[r2SCAN+D3(BJ)] orthorhombic strontium hafnate (Pnma), In incorporated on the Hf sublattice (InHf), 1-in-8 replacement (remark: doubtful: it includes the strain energy of another functional's geometry): substitution energy = 8.3 eV
[rVV10] OsCl4 (Cmmm), neutral Cl vacancy (2-fold site), 30-atom cell, Os-rich: formation energy = 2.3 eV
[DD-r2SCANH] Ba₃AlN₃ (P6₃/m), neutral Ba vacancy defect (VBa), simulation box of 42 atoms: largest atomic spin magnetic moment = 0.655 μ_B
[HSE] CrZn₄, thin (110)-oriented layer, thickness ≈ 13 Å, indexed as {210} in the underlying cubic cell, Cu substituted for the outermost Zn: computed band gap = 0.0 eV
[LDA] HfP₂O₆Cl₂ (P-3m1) (remark: doubtful): conduction-band effective mass = 0.95 m₀
[HSE] W5RuPt4 (P4/mmm), (101) surface, 10.8 Å film: work function φ = 5.0 eV
[PBEsol+SOC] Fe₂Co₂Al (R-3m): magnetic moment per atom = 1.5 μB per atom
[HSE] rutile TiO2 (P42/mnm), Re substituting for Ti, 1 in 16 (remark: doubtful): computed widest band gap in the vicinity of the Fermi level = 1.739 eV [experiment: undoped TiO2 (rutile, P42/mnm): band gap = 3.02 eV (direct)]
[HSE] YHOSe (P2₁/m): average volume per atom = 17 Å³/atom
[r²SCAN] Nb₂VO₆ (C2/m): conduction-band effective mass = 1.20 m₀
[rVV10] YFBr₂ (Immm), two-dimensional crystal, 1 monolayer: ionization energy = 7.4 eV
[r²SCAN] Hf₆Zr₂N (Fm-3m): lattice parameter along the a axis = 9.009 angstrom
[HSE] Hg₆ZnSe₃Te₄ (Cm), neutral Se-on-Hg antisite (SeHg) (site 5 of 6), pure-element reservoirs, 42-atom supercell (remark: doubtful: it includes the strain energy of another functional's geometry): formation energy = 1.7 eV
[HSE] ScPd₂Cu, thin (100)-oriented layer, t_film ≈ 10 Å, surface ∥ parent {110}_tet, Mn replacing the outermost Cu: computed band gap = 0.0 eV
[GGA-PBEsol] monoclinic copper germanium sulfide (Cc) (remark: doubtful: the gap is so narrow that the bands may be crossed or inverted): computed band gap = 0.1 eV [experiment: band gap = 1.59 eV (exciton photoluminescence)]
[GGA-PBEsol] CoNiAg₁₄ (Cmmm): electronic DOS in a window of about ±0.4 eV centered on the Fermi energy = 0.551 states/eV per atom, spin polarization near E_F = -27.33 %, Hill shear modulus = 38.09 GPa, Young's modulus (Voigt–Reuss–Hill average) = 103.8 GPa, largest atomic spin magnetic moment = 1.697 μ_B, mixing enthalpy with respect to I4/mmm NiAg₇ and I4/mmm CoAg₇ = 0.273 meV atom⁻¹
[GGA-PBEsol] TiTaNb2Co8 (P-4m2), Sc substituting for Nb, 1 in 4: lattice parameter along the a axis = 4.692 angstrom, c lattice constant = 6.637 angstrom, avg. dopant–NN distance (16 neighbors) = 2.807 angstrom, atomic volume change ΔΩ/Ω_0 = 0.583 %
[GGA-PBEsol] Bi3TeSe3 (P21/m), (010) surface, 10.1 Å film: electronic DOS in a window of about ±0.2 eV centered on the Fermi energy = 0.242 states/eV per atom
[MACE-MPA-0 (machine-learned potential)] ordered In₀.₇₅Ga₀.₂₅P₀.₅Sb₀.₅ (P3m1): c44 = 21.03 GPa, ν_VRH = 0.311, empirically estimated Vickers hardness = 3.480 GPa
[MACE-MPA-0 (machine-learned potential)] LuCuIn (P-62m) (remark: doubtful: the cell is unstable against strain in DFT): bulk modulus = 80 GPa
[HSE] alpha-zinc phosphide, Se incorporated on the Zn sublattice (SeZn) (site 3 of 3), 1-in-24 replacement (remark: doubtful: it includes the strain energy of another functional's geometry): substitution energy = 1.6 eV
[GGA-PBEsol] Ta₃W₂Mo₂ (P-1): electronic DOS in a window of about ±0.2 eV centered on the Fermi energy = 0.568 states/eV per atom
[r2SCAN+D4] InTeS (110) surface (P2₁/c), 8.4 Å thin film (remark: doubtful): work function φ = 5.1 eV
[SOGGA] La₂LuScO₆ (P3m1): conduction-band effective mass = 1.22 m₀
[r2SCAN+rVV10] SnS (Amm2), Al substituting for Sn (4-fold site), 8.33% Al: lattice parameter along the a axis = 3.948 angstrom, length of lattice vector b = 9.233 angstrom, c lattice constant = 8.279 angstrom, avg. dopant–NN distance (4 neighbors) = 2.294 angstrom, atomic volume change ΔΩ/Ω_0 = -1.893 %
[r2SCAN+rVV10] Mg₇InCu₂Ga₂ (P1), intermediate pair: electronic DOS in a window of about ±0.4 eV centered on the Fermi energy = 0.337 states/eV per atom
[AM05] MgNiO₃ (100) surface (Pnma), 10.2 Å thin film: work function φ = 6.0 eV
[MS1] Zr2AuGe2 (P4/mbm), (100) surface, 6.8 Å film (remark: doubtful: it includes the strain energy of another functional's geometry): surface energy γ = 1.7 J m⁻²
[MS0] In4GaAs5 (I-4), (100) surface, 14.2 Å film: E_vac − E_CBM = 3.8 eV
[r²SCAN] Ti₂Ag (I4/mmm), Cd incorporated on the Ti sublattice (CdTi), 1-in-18 replacement: electronic DOS in a window of about ±0.4 eV centered on the Fermi energy = 0.699 states/eV per atom
[PBEsol+SOC] antifluorite magnesium germanide, Ir incorporated on the Mg sublattice (IrMg), 1-in-32 replacement (remark: doubtful: the moment doesn't fit the electron count, so bands are partly filled on this k-mesh): total spin moment m_s of the cell = 1.622 μ_B, largest atomic spin magnetic moment = 0.497 μ_B, magnitude of the largest atomic orbital magnetic moment = 0.249 μ_B
[r²SCAN] Ga₃NP₂ (Imm2), neutral Ga-on-P antisite (GaP), pure-element reservoirs, 30-atom supercell: formation energy = 2.6 eV